Calculated properties

[PBEsol+U] Eu2O2Se (P-3m1, #164), uniaxial [11-20] strain of -3%: electronic DOS in a window of about ±0.2 eV centered on the Fermi energy = 0.430 states/eV per atom, degree of spin polarisation around E_F = 91.98 %, largest on-site spin moment = 5.948 μ_B
[AM05] Cu4HfSc (P4/mmm, #123): formation energy = -0.19 eV per atom
[r²SCAN+D3(BJ)-ATM] sodium digermanate (C2/m, #12): hole effective mass (harmonic mean over directions) = 2.747 m₀
[DFT-HSE06] Ag2In2S3Se (C2, #5): volume = 25.6 Å3/atom
[B3PW91] PtGe3S4Se2Te2 (P1) (remark: doubtful): computed minimum vertical band gap = 1.118 eV
[PET-OMat-S (machine-learned potential)] CaLaMg4 (Imm2), on the lattice of CaLaIn4 (remark: without LO-TO splitting): highest phonon wavenumber at q = 0 (without LO–TO splitting) = 258 1/cm
[PET-OMat-S (machine-learned potential)] Mn3Pd (Pm-3m, #221): formation energy = 0.05 eV per atom
[HISS] Co4Ga3Mn (R-3m, #166), (0001)-plane biaxial strain: -2.4% (remark: doubtful): E_strain = 10.29 meV per atom, average of the two in-plane principal stresses (tension taken as positive) = -5.538 GPa
[DFT-PBEsol] ZrPbO4 (I-4m2): compression modulus = 150 GPa
[DFT-HSE06] BrFGe (C2/m, #12): computed energy gap = 3.61 eV
[DFT-r2SCAN] AlBiIn4P4 (Imm2, #44): softest optical mode frequency at q = 0 (negative if unstable) = 23.96 1/cm, isotropic average of the lattice thermal conductivity tensor at 300 K = 5.859 W/m-K, lattice thermal conductivity (κ_xx + κ_yy + κ_zz)/3 at 300 K with one isotope per element = 5.868 W/m-K
[DFT (LDA)] Cl2LiO4Sb3 (Amm2, #38): computed minimum vertical band gap = 2.574 eV
[DFT (LDA)] Ag3Pt (Pm-3m, #221): volume = 15.6 Å3/atom
[MACE-MPA-0 (machine-learned potential)] B1 indium nitride, +2.25% [110]/[001] shear strain (remark: without LO-TO splitting): highest phonon wavenumber at q = 0 (without LO–TO splitting) = 213 1/cm; vs observed: InN (F-43m): highest zone-centre phonon = 457 cm⁻¹ (film, Raman scattering)
[DFT-r2SCAN] O4Se3Y4 (Amm2, #38): formation energy = -3.13 eV per atom
[DFT-r2SCAN] Ga2GdIr2 (I4/mmm, #139) (remark: without LO-TO splitting): highest phonon wavenumber at q = 0 (without LO–TO splitting) = 260 1/cm